Q: What does DFT-r2SCAN give for NiS2 (Pnnm, orthorhombic)?
A: The net spin moment is 0.00 μB per atom.

Q: What does r2SCAN+rVV10 give for B7Se3 (C2/m, monoclinic)?
A: The density ρ is 3.86 g/cm3, the formation energy with respect to competing phases is -39 meV per atom and the E_coh is 5.42 eV atom⁻¹.

Task: estimate the DFT-r2SCAN result for Sc5NiSi2 (Amm2).
Answer: atomic volume 19.4 Å3/atom

Task: estimate the DFT-HSE06 result for Mn2O3 (Im-3, cubic).
Answer: electronic band gap at the HSE06 level 0.00 eV
In experiments on Mn2O3 (ζ, perovskite, P-1), the band gap is 0.45 eV (direct).

Task: estimate the DFT-PBE result for Y2Cu6Be9Al2 (R-3m, rhombohedral).
Answer: density ρ 5.00 g/cm3, formation energy with respect to competing phases 73 meV per atom, E_coh 3.87 eV atom⁻¹ and electronic DOS g(EF) 0.34 per eV per atom

Task: estimate the DFT-r2SCAN result for fayalite (Fe2SiO4).
Answer: theoretical minimum direct energy gap 0.47 eV

Task: estimate the r2SCAN+D4 result for Ge2HS4Cl (P1).
Answer: theoretical energy gap 3.04 eV

Q: What does PBE+U linear response give for CaMnPF (P4/nmm, tetragonal) (transition: Néel)?
A: The Weiss temperature from linear-response exchange parameters is -2422 K and the linear-response magnon bandwidth W is 110 meV.

Q: What does DFT-PBE give for D022 VPt3 (I4/mmm)?
A: The atomic volume is 15.0 Å3/atom.
Experimentally, it has a volume of 14.58 Å³/atom (diffraction).

Task: estimate the DFT-r2SCAN result for La(CN2)Cl (Pnma, orthorhombic).
Answer: atomic volume 16.1 Å3/atom
Experiment gives La(CN2)Cl (P21/m) a volume of 15.92 Å³/atom (diffraction).

Q: What does r2SCAN+rVV10 give for K2NbTlPo4 (I-42m, tetragonal)?
A: The density ρ is 6.50 g/cm3, the formation energy with respect to competing phases is 26 meV per atom and the E_coh is 3.14 eV atom⁻¹.

Task: estimate the DFT-PBE result for OsPTe (P21/c, monoclinic).
Answer: density ρ 10.10 g/cm3, formation energy with respect to competing phases -62 meV per atom and E_coh 5.12 eV atom⁻¹

Task: estimate the DFT-r2SCAN result for ThCo2B2 (Fddd, orthorhombic).
Answer: formation energy per atom -0.44 eV atom⁻¹

Task: estimate the DFT-PBE result for D024 HfPt3 (P63/mmc, hexagonal) (spin polarisation off).
Answer: atomic volume 16.4 Å3/atom
Experiment gives HfPt3 (P63/mmc) a volume of 15.83 Å³/atom (diffraction).

Q: What does r2SCAN+rVV10 give for RhNbI7 (C2/m, monoclinic)?
A: The density ρ is 5.97 g/cm3, the formation energy with respect to competing phases is 45 meV per atom and the E_coh is 2.96 eV atom⁻¹.

Task: estimate the r2SCAN+rVV10 result for LiAlTe2 (P-4m2, tetragonal).
Answer: net spin moment 0.00 μB per atom

Task: estimate the r2SCAN+rVV10 result for Rb2Ag2ZrS4 (C222).
Answer: density ρ 4.16 g/cm3, formation energy with respect to competing phases 17 meV per atom and E_coh 4.11 eV atom⁻¹

Q: What does DFT-r2SCAN give for Sc2Nb3Si4 (P21/c, monoclinic)?
A: The atomic volume is 16.8 Å3/atom.

Task: estimate the DFT-PBE result for SrRh2B2 (I4/mmm, tetragonal).
Answer: density ρ 6.45 g/cm3, formation energy with respect to competing phases 28 meV per atom, E_coh 5.64 eV atom⁻¹ and electronic DOS g(EF) 0.16 per eV per atom

Task: estimate the DFT-r2SCAN result for NiRh (P-6m2, hexagonal).
Answer: density ρ 10.73 g/cm3, E_coh 5.00 eV atom⁻¹ and electronic DOS g(EF) 1.156 per eV per atom

Q: What does r2SCAN+D3 give for hexagonal BaZrSe3?
A: The net spin moment is 0.00 μB per atom.

Q: What does DFT-r2SCAN give for MgMnGe (P4/nmm, tetragonal)?
A: The shear modulus G is 46 GPa and the Young's modulus of elasticity is 112 GPa.

Q: What does the Bethe-Salpeter equation (on r2SCAN's bands) give for double perovskite Sr2CaTeO6 (gap: HSE06)?
A: The Bethe-Salpeter binding energy Eb of the first singlet exciton is 1.165 eV, the E(first bright exciton) − E(S1) is 868 meV, the total oscillator strength of the first bright excitonic transition is 0.31 per nm³, the oscillator strength of the first bright exciton along its strongest polarization direction is 0.9 per nm³ and the exciton singlet–triplet splitting is 270.7 meV.

Q: What does DFT-HSE06 give for PbI2 (R-3, rhombohedral)?
A: The theoretical minimum direct energy gap is 3.06 eV.
When PbI2 (hexagonal, P-3m1) is measured, the band gap is 2.32 eV (298 K).

Task: estimate the r2SCAN+rVV10 result for Ga3PSe3 (Pc, monoclinic).
Answer: net spin moment 0.00 μB per atom

Task: estimate the PBE0 result for CaZr2F10 (C2/m, monoclinic).
Answer: formation energy per atom -3.99 eV atom⁻¹

Task: estimate the DFT-PBE result for LiBeN (Pnma, orthorhombic).
Answer: bulk modulus B0 145 GPa

Q: What does r2SCAN+rVV10 give for BaSb (P-62m, hexagonal)?
A: The net spin moment is 0.00 μB per atom.

Q: What does r2SCAN+rVV10 give for Li4GdAs2 (R-3m, rhombohedral)?
A: The formation energy per atom is -0.96 eV atom⁻¹.

Task: estimate the r2SCAN+rVV10 result for KSr2YSe4 (Cmmm, orthorhombic).
Answer: net spin moment 0.00 μB per atom

Task: estimate the DFT-r2SCAN result for KCuSe (P63/mmc, hexagonal).
Answer: formation energy per atom -0.81 eV atom⁻¹

Task: estimate the DFT-r2SCAN result for Zr6Rh2Pt (I422, tetragonal).
Answer: formation energy per atom -0.67 eV atom⁻¹